When tetragonal scheelite KO4I is calculated with PBE, the calculated energy gap between occupied and unoccupied states is 2.222 eV.
When ZrTa2C3 (Pmmn) is calculated with PBE, the atomic volume is 11.7 Å³/atom.
When a neutral In vacancy in In4Sb3P (P-43m) (32-atom cell) is calculated with HSE06 (remark: doubtful), the total magnetization of the cell is 3.002 μ_B and the largest local spin magnetic moment μ_spin is 0.228 μ_B.
When MoReS2Te2 (Imm2) is calculated with PBEsol, the density of states N(E) averaged over approximately EF ± 0.4 eV is 0.421 states/eV per atom.
When LaBiScAlO6 (R3) is calculated with LDA, the atomic volume is 11.7 Å³/atom.
When CuO(101) surface (P42/mmc) (7.7 Å thin film) is calculated with PBE+D3(BJ), the work function is 5.43 eV. Measurements on CuO (C2/c) find a work function of 5.34 eV (photoemission).
When Zr3Ru2WSi3 (Amm2) is calculated with PBE (remark: doubtful: the cell and its end members may not have kept one structure), the ΔH_mix relative to ZrRuSi (P-62m) and ZrWSi (P-62m) is -34.94 meV per atom.
We ran HSE06@PBE on ZnSnAsP (Cc) and found that its calculated smallest valence-to-conduction band gap at the same k-point is 1.022 eV.
When ZrGeO4 (I41/a) is calculated with HSE06, the calculated electronic band gap is 5.72 eV.
We ran mBJ on Si2GeO6 (C2) and found that its conduction-band effective mass is 0.64 m_e.
When orthorhombic perovskite NaMgF3 is calculated with MACE-MPA-0 (machine-learned potential), the atomic volume is 11.8 Å³/atom. Experiment gives it a volume of 11.27 Å³/atom (275 K, diffraction).
When a sheet of Sn2SeSTe2 is calculated with PBE+D3(BJ), the formation energy per atom is -0.11 eV/atom.
When ordered Zn0.5Cd0.5Mn2S4 (F-43m) is calculated with PBE, the formation energy per atom is -0.55 eV/atom.
When Ge2Si(100) surface (Imma) (7.9 Å thick hydrogen-passivated film) is calculated with revPBE (remark: doubtful: it includes the strain energy of another functional's geometry), the γ (relative to bulk and molecular H2) is 0.295 J/m2.
When a neutral O vacancy (V_O) (site 4 of 4) in TaNbO5 (P21/m) (supercell size: 28 atoms, reference: pure elements) is calculated with SevenNet-l3i5 (machine-learned potential), the E_form is 5.12 eV.
We ran PBE on the (11-20) surface of TaNbSi (P3m1) (5.0 Å film) and found that its average distance from each atom to its closest neighbor is 2.498 Å, its z_max − z_min of the slab's atomic positions is 4.158 Å and its minimum interatomic distance is 2.464 Å.
We ran LDA on Ag2Au3In5 (Pm) and found that its atomic volume is 20.4 Å³/atom.
We ran PBE on a neutral Sb vacancy (V_Sb) in NiSbSe (P213) (supercell size: 24 atoms, reference: pure elements) (remark: doubtful: it includes the strain energy of another functional's geometry) and found that its E_form is 1.25 eV.
When PtInGa (F-43m) is calculated with PET-OMat-S (machine-learned potential), the bulk modulus K is 85 GPa.
When beta-BaZn2As2(101) surface (I4/mmm) (3.9 Å thin film) is calculated with PBEsol, the average distance from each atom to its closest neighbor is 2.579 Å, the z_max − z_min of the slab's atomic positions is 2.456 Å and the minimum interatomic distance is 2.426 Å.
We ran PBE on LiCuO(100) surface (I4/mmm) (8.5 Å thin film) and found that its work function is 5.33 eV.
When an isolated sheet of HfPtS2Se2 (Pm) (layer count 1) is calculated with rev-vdW-DF2 (remark: doubtful), the VBM depth below vacuum is 5.87 eV.
When the (010) surface of AlBN2 (Cm) (5.3 Å film) is calculated with PET-OMat-S (machine-learned potential), the specific surface energy is 1.69 J/m2.
We ran PBE on Li4SnO4 (P-1) and found that its atomic volume is 11.4 Å³/atom.